According to hybrid DFT (HSE06), CaPbHf₂O₆ (Imm2) has a theoretical smallest direct gap of 4.678 eV.
At the DFT (r2SCAN) level, Sc₂Co₃Ga (R3̄m) (+1% [11̄00] uniaxial strain) shows a volume of 13.9 Å³ per atom.
At the r2SCAN+rVV10 level, CoC₂N₂S₂ (C2/m) (at a pressure of 1 GPa) shows a volume of 15.5 Å³ per atom. In experiments on CoC2N2S2 (C2/m) at ambient pressure, the volume is 16.55 Å³/atom (2 K, diffraction).
At the r2SCAN+D3(BJ) level, K₂CdFCl₃ (Immm) shows an energy of formation of -2.15 eV per atom.